DFT results

crystal & space group & case & theory & calculated bandgap energy [eV] & experiment \\
\hline
LiNaS & No. 129 & - & hybrid DFT (HSE06) & 4.2 & - \\
ScNbO4 & I41/amd & - & DFT (r2SCAN) & 4.0 & ScNbO4 (P2/c): optical gap = 4.8 eV (from a fit with excitons, not a Tauc plot, at room temperature, by diffuse reflectance, on a powder) \\
MoRu$_4$Nb & No. 187 & - & HISS & 0.0 & - \\
2H-barium nickelate & P6$_3$/mmc & -0.75% biaxial strain in the (10-10) plane & HSE12s & 3.5 & - \\
ScInSe2 & P63/mmc & +2% biaxial strain in the (0001) plane, other dimensions held & hybrid DFT (HSE06) & 0.6 & - \\
Mo$_2$SSe$_2$Te & No. 6 & +2% biaxial strain in the (001) plane, other dimensions held & r2SCAN+D3(BJ) & 0.7 & - \\
ZrPtSe$_3$Te & No. 156 & - & rev-vdW-DF2 & 0.0 & - \\
AlZnScO$_4$ & No. 160 & +2.4% uniaxial strain along [0001] & hybrid DFT (HSE06) & 4.9 & - \\